DFT results

Calculations on Si2N2O in Cmc21 (-2% uniaxial strain along [100]) with GW (G0W0@PBE) yield a calculated Eg of 7.10 eV.
With HSE06@PBE, we obtain for orthorhombic ordered Ga0.875Al0.125Sb in Pmm2, orthorhombic (-2.4% biaxial strain parallel to (001), zero out-of-plane strain) a calculated Eg of 1.06 eV.
With DFT-r2SCAN, we obtain for rhombohedral ordered Mg0.2Zn0.8S in R3m, rhombohedral a calculated Eg of 3.00 eV.
As measured, unstrained SnS1.25Se0.75 (alloy, P-3m1) has an optical gap of 1.71 eV (300 K, piezoreflectance). Calculations on rhombohedral ordered SnS1.25Se0.75 in R3m, rhombohedral (-1.6% isotropic strain within the (0001) plane) with HSE06@PBE yield a calculated Eg of 0.97 eV.
With HSE06@PBE, we obtain for monoclinic ordered Mg0.25Cd0.25Zn0.5O in Pm, monoclinic (+1.6% biaxial strain parallel to (001), zero out-of-plane strain) a calculated Eg of 2.20 eV.
With B3LYP, we obtain for monoclinic copper indium tungsten oxide CuInW2O8 in C2/c, monoclinic a calculated Eg of 1.91 eV.
Calculations on Hf2Ge2PI in P4mm (on the lattice of Hf2Si2PI) with DFT-PBE yield a calculated Eg of 0.00 eV.
Measurements on unstrained SnO2 (rutile, P42/mnm) find a band gap of 3.54 eV (298 K, direct). Calculations on rutile tin(IV) oxide in P42/mnm, tetragonal (+2.4% isotropic strain within the (110) plane) with DFT-PBEsol yield a calculated Eg of 0.46 eV.
Measurements on Ga2O3 (C2/m) find a band gap of 4.9 eV (direct). With DFT-PBEsol, we obtain for monoclinic gallium sesquioxide a calculated Eg of 2.21 eV.
With BLYP, we obtain for orthorhombic cadmium tin sulfide Cd3SnS4 in Cmmm, orthorhombic (in the unit cell of Cd3ZnS4) a calculated Eg of 0.00 eV.
Calculations on a 2D sheet of ordered GaSe0.5S0.5 with HSE06@PBE yield a calculated Eg of 3.14 eV.
Calculations on tetragonal MoO2Se in P4/mmm, tetragonal (at 5 GPa) with revPBE yield a calculated Eg of 0.00 eV.
In the lab, W0.5Mo0.5SSe (alloy, P63/mmc) shows an optical gap of 1.74 eV (nanostructure, UV-Vis absorbance). Calculations on trigonal ordered W0.5Mo0.5SSe in P-3m1, trigonal ([1-100] axis strained by +1%, remaining dimensions unchanged) with GFN1-xTB (tight binding) (remark: doubtful: it relaxed to a cell whose proportions differ from the given one's by over 8%) yield a calculated Eg of 0.88 eV.
With HSE06@PBE, we obtain for monoclinic ordered Si0.25Ge0.75O2 in C2, monoclinic (-2.4% isotropic strain within the (010) plane) a calculated Eg of 5.50 eV.
Calculations on hexagonal ordered AlSe0.5S0.5 in P-6m2, hexagonal (+1.6% isotropic strain within the (0001) plane) with GW (G0W0@PBE) yield a calculated Eg of 2.10 eV.
Calculations on Ge3C2 in Cm (+1.5% biaxial strain in the (001) plane) with GFN1-xTB (tight binding) (remark: doubtful: it relaxed to a cell whose proportions differ from the given one's by over 8%) yield a calculated Eg of 0.00 eV.
With DFT-PBEsol, we obtain for a 2D sheet of hafnium(IV) sulfide (uniaxially strained by +1% along a shortest lattice vector) a calculated Eg of 1.18 eV.
Calculations on tetragonal aluminum orthoniobate in P-4m2, tetragonal (at 2 GPa) with HSE06@PBE yield a calculated Eg of 4.27 eV.
Calculations on Zr4Ru2N in Fd-3m (at 8 GPa) with LAK yield a calculated Eg of 0.00 eV.
Calculations on orthorhombic yttrium scandium indium nitride YScInN3 in Imm2, orthorhombic (shear strain of +5.4% between the [001] and [100] directions) with DFT (LDA) yield a calculated Eg of 1.11 eV.
Calculations on tetragonal ordered CsCl0.5Br0.5 in P4/mmm, tetragonal with DFT-PBE yield a calculated Eg of 4.42 eV.
With DFT-HSE06, we obtain for tetragonal barium lead hafnium oxide Ba2PbHf3O9 in P4/mmm, tetragonal (at 4 GPa) a calculated Eg of 4.73 eV.
With GW (G0W0@PBE), we obtain for rhombohedral ordered CdS0.5Se0.5 in R3m, rhombohedral a calculated Eg of 1.44 eV.
Experimentally, K2PdC2 (P-3m1) has an optical gap of 2.55 eV (at the absorption edge's inflection point, at an unstated temperature, by diffuse reflectance, on a powder). With HSE06@PBE, we obtain for trigonal potassium palladium carbide K2PdC2 in P-3m1, trigonal a calculated Eg of 2.34 eV.
In experiments on W0.5Mo0.5S2 (alloy, P63/mmc), the band gap is 1.4 eV (photoluminescence at ambient conditions). With DFT-HSE06, we obtain for hexagonal ordered W0.5Mo0.5S2 in P-6m2, hexagonal a calculated Eg of 1.48 eV.
Calculations on Co4HfZrSi4 in C2/m (-2.4% biaxial strain in the (001) plane) with DFT-PBE yield a calculated Eg of 0.00 eV.
With B3LYP, we obtain for cubic tripotassium bismuthide a calculated Eg of 1.18 eV.
Calculations on monoclinic GeSi2O6 in C2, monoclinic with PBE0@PBE yield a calculated Eg of 7.27 eV.
Calculations on MgCuZnO3 in P3m1 with DFT-PBE yield a calculated Eg of 0.00 eV.
Calculations on tetragonal ordered Hf0.5Zr0.5NbO4 in P-4m2, tetragonal (+1.5% isotropic strain within the (001) plane) with DFT-r2SCAN yield a calculated Eg of 0.00 eV.
Calculations on rhombohedral nickel zinc titanium oxide NiZnTi2O6 in R3, rhombohedral with r2SCANh yield a calculated Eg of 3.75 eV.
Calculations on a 2D sheet of GeSc2Se4 (both in-plane lattice constants changed by -1.5%) with DFT-HSE06 yield a calculated Eg of 0.65 eV.